DFT results

B₃ON₂H (Cm, #8) / hybrid DFT (HSE06) / computed min. direct gap 6.33 eV
Tl₂HgS₄ (I4̄2m, #121) / hybrid DFT (HSE06) / computed min. direct gap 1.05 eV
ZnPt4S5 (I-4m2) / hybrid DFT (HSE06) / computed min. direct gap 2.05 eV
Cu₂BeGeS₄ (I4̄2m, #121) / hybrid DFT (HSE06) / computed min. direct gap 1.62 eV
NbVO₄ (I4₁md, #109) / r2SCAN+U+rVV10 / computed min. direct gap 1.13 eV
SmMoO₃ (Pnma, #62) / DFT (r2SCAN) (remark: 4f levels left out) / computed min. direct gap 1.40 eV
PbGa₂Te₄ (I422, #97) / r2SCAN+rVV10 / computed min. direct gap 1.27 eV
sodium bismuth double tungstate (I4̄, #82) / hybrid DFT (HSE06) / computed min. direct gap 4.70 eV / computed band gap with SOC 3.60 eV [experiment: NaBiW2O8 (alloy, I41/a): band gap = 3.6 eV (10 K, optical transmission)]